formula & space group & case & functional & average volume per atom [Å^3/atom] & experiment \\
\hline
tetragonal PbTiO3 & P4mm & +2% uniaxial strain along [100] & mBEEF & 14 & unstrained PbTiO3 (P4mm): volume 12.68 Å³/atom (298 K, diffraction) \\
Na3PSe4 & Pmn21 & - & PBEsol & 30 & - \\